rhombohedral Lu$_{2}$SiSe in R$\bar{3}$m, No. 166 by PBEsol -> bulk modulus B 75 GPa
layered LiNbO$_{2}$ by r²SCAN -> a-axis lattice constant 2.903 Å, lattice parameter c 10.42 Å, theoretical density 5.760 g/cm³, ⟨d$_{NN}$⟩ 2.116 Å; vs expt.: a = 2.9, c = 10.46 Å (experimental value quoted from earlier work)
orthorhombic YSeO in Cmce, No. 64 by r²SCAN+D3(BJ) -> V/N 17.8 Å³/atom
orthorhombic TaRuNiCu in Pmmm, No. 47, -1.6% biaxial strain parallel to (001) by PBEsol (remark: without LO-TO splitting) -> highest optical phonon frequency at Γ 264 cm⁻¹
tetragonal V$_{4}$NiZn in P4/mmm, No. 123 by PBEsol -> formation energy from the elements -0.08 eV atom⁻¹
YCu4Ga2 in I4/mmm by PET-OMat-S (machine-learned potential) -> V/N 15.0 Å³/atom
rhombohedral MgCN$_{2}$ in R$\bar{3}$m, No. 166 by HSE06 -> calculated band-gap energy 5.12 eV
tetragonal NaCdPO$_{4}$ in I$\bar{4}$, No. 82 by r²SCAN -> a-axis lattice constant 5.319 Å, lattice parameter c 7.623 Å, theoretical density 3.548 g/cm³, ⟨d$_{NN}$⟩ 1.741 Å, minimum distance from Na to its nearest neighbors 2.288 Å, maximum first-shell bond length around sodium 2.288 Å